r2SCAN+rVV10 run on KPt4Ga4 in I4/m finished: cell volume per atom = 19.6 Å³/atom
r2SCAN+rVV10 run on Li3LaBi2 in P-3m1 finished: cell volume per atom = 24.2 Å³/atom [lab value: volume 24.06 Å³/atom (200 K, diffraction)]